## Ba$_3$PbTe$_4$ in Cmcm, no. 63
r2SCAN+rVV10 results
V/N: 41.0 Å^3/atom

## CsAu$_2$Zn$_2$ in I4/mmm, no. 139
r2SCAN results
V/N: 27.9 Å^3/atom

## Ti$_2$Ag$_5$B$_2$ in P$\bar{3}$m1, no. 164
r2SCAN results
V/N: 14.6 Å^3/atom

## mercury(II) metavanadate (HgV$_2$O$_6$) in Pbcn, no. 60
r2SCAN+D4 results
V/N: 11.3 Å^3/atom
experiment: HgV2O6 (Pbca): volume 11.81 Å³/atom (diffraction)

## orthorhombic ZnGeN2 in Pna21
r2SCAN+rVV10 results
V/N: 11.3 Å^3/atom
experiment: volume 11.40 Å³/atom (diffraction)

## garnet Li$_3$La$_3$Te$_2$O$_{12}$
HSE06 results
V/N: 12.9 Å^3/atom

## Mg2IrTcO6 in P1
r2SCAN results
V/N: 10.5 Å^3/atom

## FePtO$_3$ in R$\bar{3}$, no. 148
r2SCAN+U results
V/N: 11.1 Å^3/atom